GGA-PBEsol gives Ru6Ir (No. 164) (+1.6% isotropic strain within the (10-10) plane) a density of states within about 0.4 eV of the Fermi energy of 0.858 states/eV per atom, an E(ε) − E(0) of 14.40 meV/atom and an average of the two in-plane principal stresses (tension taken as positive) of 10.81 GPa.
GGA-PBEsol predicts that ordered AlP0.25As0.75 (No. 8) has a bulk modulus B0 of 76 GPa.
HSE predicts that cubic ZrO2 (Fm-3m) has a computed lowest direct band-gap energy E_dir of 5.491 eV. Experimentally, ZrO2 (monoclinic, P21/c) has a smallest direct gap of 5.3 eV (electron energy loss spectroscopy).
GGA-PBE predicts that Tl2CdSe2O6 (R-3m) has a computed E_gap of 3.1 eV.
HSE gives a nanosheet of ordered HfS0.75Te0.75Se0.5 (strained +2% along both in-plane axes) a computed lowest direct band-gap energy E_dir of 0.631 eV.
PET-OMat-S (machine-learned potential) predicts that SnSi11 (No. 115) (+2% isotropic strain within the (001) plane) has a lowest zone-center optical phonon frequency (negative if imaginary) of 69.07 1/cm.
GGA-PBEsol gives LiFeS2 (C2/m) a mass density of 3.831 g/cc, a mean nearest-neighbor separation of 2.334 Å, a unit-cell edge length a of 5.834 Å, a b-axis lattice constant of 3.383 Å, a c lattice constant of 5.575 Å and a β (conventional cell) of 90.11 degrees.
PET-OMat-S (machine-learned potential) predicts that Sb2RuFeO6 (No. 146) has a modulus of rigidity (Hill average) of 14.97 GPa, a Young's modulus (Voigt–Reuss–Hill average) of 40.78 GPa, an elastic constant C11 of 118.2 GPa, an elastic constant C12 of 71.67 GPa, an elastic constant C13 of 11.23 GPa and an elastic constant C33 of 65.28 GPa.
r²SCAN+rVV10 gives NbMoSe2Te2 (No. 187) a density of states within about 0.2 eV of the Fermi energy of 0.576 states/eV per atom.
GGA-PBEsol gives Co3NiGeSi3 (R3) a density of states within about 0.2 eV of the Fermi energy of 0.391 states/eV per atom.
DFT-LDA gives rock salt silver chloride (No. 225) (remark: without LO-TO splitting) a maximum zone-center phonon frequency (no LO-TO splitting) of 132 1/cm. Measurements on it find a highest zone-centre phonon of 105 cm⁻¹ (290 K, far-infrared reflection).
PET-OMat-S (machine-learned potential) gives Ge3S2Se (No. 164) a modulus of rigidity (Hill average) of 34.10 GPa, a Young's modulus (Voigt–Reuss–Hill average) of 85.51 GPa, an elastic constant C11 of 100.5 GPa, an elastic constant C12 of 27.85 GPa, an elastic constant C13 of 44.29 GPa and an elastic constant C33 of 86.75 GPa.
DFT-LDA gives thallium lead iodide (No. 221) (P = 2 GPa) a mean atomic volume of 41 Å³ per atom. Experiment gives TlPbI3 (Cmcm) at ambient pressure a volume of 40.81 Å³/atom (diffraction).
GGA-PBEsol predicts that purple plague (AuAl2) has a mean atomic volume of 18 Å³ per atom. In experiments on AuAl2 (Fm-3m), the volume is 18.00 Å³/atom (diffraction).
PET-OMat-S (machine-learned potential) gives CoPdSi2Ge2 (No. 166) an elastic constant C44 of 45.63 GPa.
GGA-PBEsol gives CdCoO2 (No. 115) (-1% uniaxial strain parallel to [110]) a total magnetic moment per atom of 0.0 μB per atom.
MACE-MPA-0 (machine-learned potential) predicts that Hg3Sb2P4 (P-43m) (remark: without LO-TO splitting) has a maximum zone-center phonon frequency (no LO-TO splitting) of 203 1/cm.
GGA-PBE predicts that La2PbHfO6 (No. 148) (-1.5% isotropic strain within the (0001) plane) has a mean atomic volume of 16 Å³ per atom.
rSCAN gives PbSi3C2Ge2 (No. 156) (remark: doubtful: it includes the strain energy of another functional's geometry) a formation energy of 0.6 eV per atom.
GGA-PBEsol predicts that ZrCrCSi (No. 160) has a mass density of 5.814 g/cc, a mean nearest-neighbor separation of 2.192 Å, a unit-cell edge length a of 3.102 Å, a c lattice constant of 18.85 Å and an average nearest-neighbor distance at the 3-coordinate Zr site of 2.255 Å.
GGA-PBEsol gives TaNbO5 (Pmm2) (+5.4% shear strain between [010] and [100]) a mean nearest-neighbor separation of 1.883 Å, a d_min(Ta–first shell) of 1.869 Å and a distance from tantalum to the furthest atom in its first coordination sphere of 2.183 Å.
GGA-PBEsol predicts that SnGeSi4 (No. 2) (-1.5% uniaxial strain parallel to [010]) has a distance from germanium to the furthest atom in its first coordination sphere of 2.631 Å and a mean transverse strain ε_trans of 0.344 %.
GGA-PBEsol predicts that α-silicon nitride (+0.8% uniaxial strain parallel to [0001]) has a unit-cell edge length a of 7.759 Å, a c lattice constant of 5.680 Å, a mass density of 3.146 g/cc, a mean nearest-neighbor separation of 1.735 Å, a d_min(N–first shell) of 1.730 Å and a distance from nitrogen to the furthest atom in its first coordination sphere of 1.757 Å. In experiments on unstrained Si3N4 (α, P31c), a = 7.748, c = 5.617 Å (polycrystal, X-ray diffraction) and the density is 3.2 g/cm³ (300 K).
GGA-PBE predicts that monoclinic sodium hydroxide (-1% isotropic strain within the (001) plane) (remark: doubtful) has a hole effective mass (harmonic mean over directions) of 1.383 m_0.
GGA-PBEsol gives Hf5TiN6 (No. 12) a density of states within about 0.4 eV of the Fermi energy of 0.328 states/eV per atom.
HSE gives a nanosheet of gallium selenide an IP of 6.4 eV.
SevenNet-0 (machine-learned potential) gives titanium dioxide (No. 154) a mean atomic volume of 20 Å³ per atom. When TiO2 (P42/mnm) is measured, the volume is 10.39 Å³/atom (300 K, diffraction).
DFT-LDA gives HfMn2 (No. 194) (-2% isotropic strain within the (11-20) plane) a unit-cell edge length a of 4.742 Å, a c lattice constant of 7.793 Å, a mass density of 12.34 g/cc, a mean nearest-neighbor separation of 2.466 Å, a d_min(Hf–first shell) of 2.734 Å and a distance from hafnium to the furthest atom in its first coordination sphere of 2.954 Å. When unstrained HfMn2 (MgZn2 type (C14), P63/mmc) is measured, a = 5.007, c = 8.237 Å.
PBE+D3 gives tin dioxide (No. 186) (+4.5% isotropic strain within the (0001) plane) a mean atomic volume of 13 Å³ per atom. Experimentally, unstrained SnO2 (P42/mnm) has a volume of 11.91 Å³/atom (diffraction).
GGA-PBE gives ordered Mg0.5Zn0.5Se (No. 156) (+0.75% uniaxial strain parallel to [11-20]) a static k value of 9.
PW91 gives Ta3CN2 (No. 25) a computed E_gap of 0.0 eV.
PBE+D3(BJ) gives WNbSSe3 (P3m1) a mean atomic volume of 20 Å³ per atom.